Simulation summary

- MoMnN2 in P-6m2, hexagonal, at 3 gigapascals: r²SCAN volume 10 A^3/atom
- Al2GaP3 in P3m1, trigonal: GGA-PBE min. optical phonon freq. at Γ (imag. as negative) 81.80 cm-1, average electronic part of the relative permittivity 8.918, mean long-wavelength refractive index 2.986
- InSc4N5 in R-3m, rhombohedral, +2% (0001) biaxial strain, out-of-plane dimension fixed: MACE-MPA-0 (machine-learned potential) E(ε) − E(0) 13.96 meV per atom, mean in-plane stress σ_∥ (positive = tensile) 9.110 GPa
- SnGaAs2 in R-3m, rhombohedral, at 7.5 gigapascals: r²SCAN volume 20 A^3/atom
- VNb2WO8 in Pm, monoclinic, +3% [100] uniaxial strain: PET-OMat-S (machine-learned potential) (remark: doubtful: it relaxed to a cell whose proportions differ from the given one's by over 8%) E(ε) − E(0) 3.806 meV per atom, longitudinal stress in uniaxial tension (+) or compression (−) 3.522 GPa
- AlYO3 in R-3c, rhombohedral: GGA-PBE direction-averaged hole mass m_h (harmonic mean) 0.943 mₑ
- SnZrS2Se2 in Pm, monoclinic, +3.6% (100) biaxial strain, out-of-plane dimension fixed: PBE+D3(BJ) computed band gap 0.0 eV
- Ta2O5 in Pmmn, orthorhombic, +0.75% [010] uniaxial strain: GGA-PBE length of lattice vector a 3.855 Å, unit-cell parameter b 13.22 Å, cell parameter along the c axis 3.900 Å, crystal density 7.380 g/cm3, nearest-neighbor distance averaged over all atoms 1.929 Å, min. Ta–1NN distance 1.894 Å [experiment: unstrained Ta2O5 (orthorhombic): density = 8.27 g/cm³]
- AlGa3B2N6 in Cm, monoclinic, at 2.5 gigapascals: HSE06@PBE computed band gap 2.9 eV
- TaHf2C3 in C2/m, monoclinic, C2/m-type order, 44% pairs of dissimilar atoms: MACE-MPA-0 (machine-learned potential) energy per atom referenced to the C2/m-ordered phase with 50% unlike pairs -9.792 meV per atom
- MoWTe4 in P-6m2, hexagonal, at 1 gigapascals: GW (G0W0@PBE) computed smallest valence-to-conduction band gap at the same k-point 1.258 eV
- MoLiPO5 in Pnma, orthorhombic, biaxially strained by -0.5% in the (100) plane: LDA longest Mo–neighbour distance in the first coordination sphere 2.091 Å, (100) out-of-plane strain 0.177 %
- W2Ta3C5 in R-3m, rhombohedral, at 6 gigapascals: GGA-PBEsol computed band gap 0.0 eV
- WTaSe4, 2D sheet, +2% in-plane uniaxial strain perpendicular to the shortest lattice vector, other dimensions fixed: GGA-PBE electronic DOS in a window of about ±0.2 eV centered on the Fermi energy 0.519 states/eV per atom, E(ε) − E(0) 3.765 meV per atom, σ_2D (uniaxial, tensile positive) 1.884 N/m
- NbLiO3 in P4mm, tetragonal: GW (G0W0@PBE) computed smallest valence-to-conduction band gap at the same k-point 4.217 eV [experiment: NbLiO3 (R3c): smallest direct gap = 4.12 eV (optical absorption)]
- CdZrO3 in Pm-3m: GGA-PBEsol (remark: without LO-TO splitting) highest phonon wavenumber at q = 0 (without LO–TO splitting) 619 cm-1